DFT results

formula	symmetry	system	theory	remark	cell volume per atom [A^3/atom]	experiment
orthorhombic NiGe	Pnma	-	PBE	-	14	volume 13.40 Å³/atom (diffraction)
NiPtGe2	Pmc21, no. 26	under biaxial strain of -0.8% in the (001) plane	PBE	-	15	-
niobium monophosphide	Fm-3m, no. 225	-	PBE	-	16	-
NiFe2	I4/mmm, no. 139	P = 4.5 GPa	PET-OMat-S (machine-learned potential)	-	11	-
VLiF4	I41/a, no. 88	ferromagnetic (001) planes stacked antiferromagnetically	revPBE	doubtful: it relaxed to a cell whose proportions differ from the given one's by over 8%	12	-
Bi2Al4O9	Pbam	+2% uniaxial strain along [010]	PET-OMAD-S (machine-learned potential)	-	12	unstrained Bi2Al4O9 (Pbam): volume 11.87 Å³/atom (diffraction)
rock-salt indium monoarsenide	Fm-3m, no. 225	-	PET-MAD-S 1.6 (machine-learned potential)	-	23	InAs (F-43m): volume 27.79 Å³/atom (diffraction)
Si7Ge3Sn4	R3m	+1% biaxial strain in the (10-10) plane	PBEsol	-	25	-
FeBC	P63mc, no. 186	under biaxial strain of -0.5% in the (11-20) plane	PET-OMat-S (machine-learned potential)	-	8	-
AuLi2Ge	F-43m, no. 216	-	MACE-MPA-0 (machine-learned potential)	-	15	volume 14.68 Å³/atom (diffraction)
manganous ferrite	F-43m, no. 216	-	rigid-ion Morse (force field)	-	11	MnFe2O4 (Fd-3m): volume 10.96 Å³/atom (diffraction)
Ti3ZrO8	P2/m, no. 10	under biaxial strain of -1.5% in the (100) plane	rigid-ion Morse (force field)	-	11	-